wurtzite gallium phosphide (P63mc, No. 186), ε_biax = +0.75% in the (0001) plane
functional: DFT-PBE
remark: doubtful
average ε_∞: 10.45
experiment: unstrained GaP (cubic, F-43m): electronic permittivity = 9.1

orthorhombic AlCr3B4 (Pmmm, No. 47), +3% axial strain in the [010] direction
functional: DFT-PBEsol
lattice parameter a: 2.884 Å
b lattice parameter: 3.006 Å
cell parameter along the c axis: 7.988 Å
D_calc: 5.424 g/cm³
average nearest-neighbor distance: 1.954 Å
shortest B nearest-neighbour distance: 1.731 Å
experiment: AlCr3B4 (Pmmm): a = 2.96, b = 2.98, c = 8.01 Å (diffraction, on the paper's own axes)

MoSSe, isolated sheet
functional: DFT-r2SCAN
calculated direct band gap: 1.628 eV

tetragonal Al2GaAs3 (I-4m2, No. 119), +2% axial strain in the [001] direction
functional: PBE+D3(BJ)
directionally averaged hole effective mass (harmonic mean): 0.175 m_0
energy difference ΔE with respect to the unstrained lattice: 2.156 meV atom⁻¹
σ_uniaxial (tensile > 0): 1.539 GPa

Ge2MoCrSe6, isolated sheet
functional: DFT-HSE06
remark: not the ground state
total magnetic moment per atom: 0.6 Bohr magnetons per atom

orthorhombic ZnSiO3 (zinc metasilicate) (Ibam, No. 72), -0.75% axial strain in the [100] direction
functional: HSE06@PBE
calculated VBM–CBM gap: 5.5 eV

triclinic Sn2Si7C (P1, No. 1)
functional: PW91
remark: doubtful: it includes the strain energy of another functional's geometry
formation energy: 0.3 eV/atom

AlLuO3 (P3m1)
functional: DFT-PBE
calculated direct band gap: 2.716 eV

InAsO4 (Cmmm)
functional: MACE-MPA-0 (machine-learned potential)
shear modulus (VRH average): 82.72 GPa
isotropic Young's modulus in the Voigt–Reuss–Hill (VRH) scheme: 213.4 GPa
Poisson's ratio (Voigt–Reuss–Hill average): 0.290
polycrystalline longitudinal sound velocity: 6.775 km/s
v_t (polycrystal): 3.686 km/s
θ_D from the mean sound velocity: 541.8 K

ZnGeO3 (C2/m)
functional: DFT-PBEsol
Ge-site bond length averaged over the 6 nearest neighbours: 1.918 Å

NaCl-type aluminum arsenide
functional: r2SCAN+D3(BJ)
DOS near E_F (about ±0.4 eV): 0.323 states/eV per atom

tetragonal Ti2ZrSr3O9 (P4/mmm, No. 123), ε_biax = +2% in the (110) plane
functional: rigid-ion Morse (force field)
energy difference ΔE with respect to the unstrained lattice: 10.39 meV atom⁻¹
average of the two in-plane principal stresses (tension taken as positive): 6.244 GPa